Calculated properties

half-Heusler ZrPdPb (F4̄3m, no. 216), (100) facet
functional: r²SCAN
workfunction: 3.68 eV

Hf₂NiSi₂ (C2/m, no. 12)
functional: r²SCAN
net magnetization: 0.00 μB/atom

Cu₂GeTeSe₂ (Imm2, no. 44)
functional: r²SCAN
volume: 23.2 Å^3/atom

PrPdBi (F4̄3m, no. 216), (100) facet
functional: r²SCAN
γ_surf: 0.93 J/m2

TaMnPt₆ (P4/mmm, no. 123)
functional: r2SCAN+DMFT at 600 K with a fixed double counting
magnetic-ion contribution to the states at the poorer edge of the DMFT gap (0 if there is no gap or a wide band sets it): 0.00 %
average long-lived magnetic moment of the Mn atoms from DMFT: 4.12 μ_B

Li₃Cu₂O₄ (C2/m, no. 12)
functional: PBEsol+DMFT at 600 K, paramagnetic
DMFT mass renormalization: 2.24
DMFT-calculated electronic heat capacity coefficient per f.u.: 31.0 mJ/(mol K²)
instantaneous on-site magnetic moment m_inst (DMFT): 0.879 μ_B
DMFT local moment m_loc on long timescales: 0.42 μ_B
theoretical paramagnetic-phase band gap from dynamical mean-field theory: 0.0 eV

Ti₂Ag (I4/mmm, no. 139)
functional: r²SCAN
formation enthalpy: -0.05 eV per atom
measured: formation enthalpy = -6.901 kJ/mol, or -0.02384 eV/atom (powder, direct synthesis calorimetry)

BaAl4Se7 (Pc), (012) surface
functional: r²SCAN
γ_surf: 0.43 J/m2